According to G₀W₀@HSE06, CdI2-type manganese iodide (structure optimized with r2SCAN+rVV10+U) has a computed band gap of 4.49 eV. Experimentally, MnI2 (P-3m1) has a band gap of 4.4 eV (film, 1 layer, scanning tunnelling microscopy and spectroscopy).
According to LAK, GaGd4SbS9 [Aea2] (remark: in its own antiferromagnetic order) has a net spin moment of 0.00 Bohr magnetons per atom.